Computed values

Experimentally, CuAlSe2 (I-42d) has a volume of 21.54 Å³/atom (diffraction). At the DFT-PBEsol level, chalcopyrite CuAlSe2 in I-42d shows a volume of 21 Å³/atom.
According to DFT-r2SCAN, Cu$_2$GeSeTe$_2$ in Cm, #8 has a volume of 25 Å³/atom.